TeSO6 [R-3], at 3 GPa by DFT-PBE -> volume 10.0 Å³/atom
TiFe₂Ba₃O₈ [Ama2] by PBE+U -> formation energy -2.76 eV/atom
AlInO₃ [R3̄c] by DFT-PBEsol -> calculated smallest direct gap 1.910 eV
WTiSi2 [Pmc21], +1.5% uniaxial strain along [010] by DFT (r2SCAN) -> longest distance from W to its first shell of neighbours 2.617 Å, mean transverse strain -0.445 %
MoSeTe [P-6m2] by rSCAN -> mean electron effective mass 0.70 m_e
FeIr3PtNi3 [P-4m2] by DFT-PBEsol -> density 16.64 g/cm³, mean distance to the nearest neighbour 2.545 Å, lattice constant a 3.719 Å, lattice constant c 7.243 Å, mean distance from the Ir site to its 12 nearest neighbours 2.625 Å
VLiCs₂S₄ [Fddd], +1.2% [010] uniaxial strain by DFT (LDA) -> mean electron effective mass 1.34 m_e
ZrSi₂C₃ [I4̄m2] by DFT-PBEsol (remark: doubtful: the gap is so narrow that the bands may be inverted) -> hole mass (harmonic mean over directions) 0.903 m_e
Al₄Ni₃ [C2/m], +1% [010] uniaxial strain by MEAM (force field) (remark: doubtful: it relaxed to a cell whose proportions differ from the given one's by over 8%) -> energy relative to the unstrained cell 0.529 meV/atom, uniaxial stress, positive in tension 1.211 GPa
MgTe [Fm-3m], -1% uniaxial strain along [111] by PBE+D3(BJ) -> lattice constant a 5.864 Å, density 5.005 g/cm³, mean distance to the nearest neighbour 2.932 Å, shortest distance from Te to its first shell of neighbours 2.932 Å, longest distance from Te to its first shell of neighbours 2.932 Å, mean transverse strain 0.252 %; vs lab value: unstrained MgTe (β, wurtzite, P63mc): density 3.81 g/cm³
zincblende zinc oxide, biaxial ε∥ = -0.5%, (111) plane by DFT-PBE (remark: without LO-TO splitting) -> highest zone-center phonon frequency 365 cm-1; vs lab value: unstrained ZnO (P63mc): highest zone-centre phonon 551.7 cm⁻¹ (single crystal, 10 K, inelastic neutron scattering)
In6NP3Sb2 [P3m1] by DFT-PBE -> volume 27.7 Å³/atom
InPdY₂Ge₄ [P4/mmm] by DFT-PBE -> formation energy -0.51 eV/atom
V₃B₄ [Immm], +2% biaxial (010) strain at constant perpendicular cell length by DFT (LDA) -> density of states within about 0.2 eV of the Fermi level 0.431 states/eV per atom
NbTi₄N₅ [R3̄m] by PET-OMat-S (machine-learned potential) -> shear modulus (Hill average) 142.2 GPa, Young's modulus (Hill average) 363.9 GPa, elastic constant C11 453.9 GPa, elastic constant C12 168.2 GPa, elastic constant C13 201.5 GPa, elastic constant C33 424.7 GPa
Pd3Nb2Te8 [Pbam] by BLYP -> calculated band gap 0.17 eV